Calculated properties

Within PW91, rutile HfO2 (remark: without LO-TO splitting) is found to have a top zone-centre optical mode of 775 cm^-1. Experiment gives HfO2 (P21/c) a highest zone-centre phonon of 773 cm⁻¹ (Raman scattering).
Within DFT-PBEsol, SnSiO4 in No. 65 (+2.4% biaxial strain in the (010) plane, other dimensions held) (remark: without LO-TO splitting) is found to have a top zone-centre optical mode of 780 cm^-1.
LiH in No. 225 (-1.5% uniaxial strain along [110]) was studied in DFT-r2SCAN (remark: without LO-TO splitting), where its top zone-centre optical mode equals 637 cm^-1. In the lab, unstrained LiH (Fm-3m) shows a highest zone-centre phonon of 592.4 cm⁻¹.
B2NP in No. 8 was studied in GFN1-xTB (tight binding) (remark: without LO-TO splitting), where its top zone-centre optical mode equals 1000 cm^-1.
Within PET-OMat-S (machine-learned potential), cubic Ag2O in No. 224 (-0.8% uniaxial strain along [110]) (remark: without LO-TO splitting) is found to have a top zone-centre optical mode of 529 cm^-1. In the lab, unstrained Ag2O (Pn-3m) shows a highest zone-centre phonon of 540 cm⁻¹ (powder, 300 K, far-infrared absorption).
defect chalcopyrite ZnIn2Se4 (+2% biaxial strain in the (001) plane, other dimensions held) was studied in PET-OMAD-S (machine-learned potential) (remark: without LO-TO splitting), where its top zone-centre optical mode equals 203 cm^-1.
In2SeS in No. 6 (-3% uniaxial strain along [100], other dimensions held) was studied in PBE+D3(BJ) (remark: without LO-TO splitting), where its top zone-centre optical mode equals 290 cm^-1.
Sn2GeSiO8 in Cmm2 (+3% biaxial strain in the (010) plane, other dimensions held) was studied in DFT-PBE (remark: without LO-TO splitting), where its top zone-centre optical mode equals 738 cm^-1.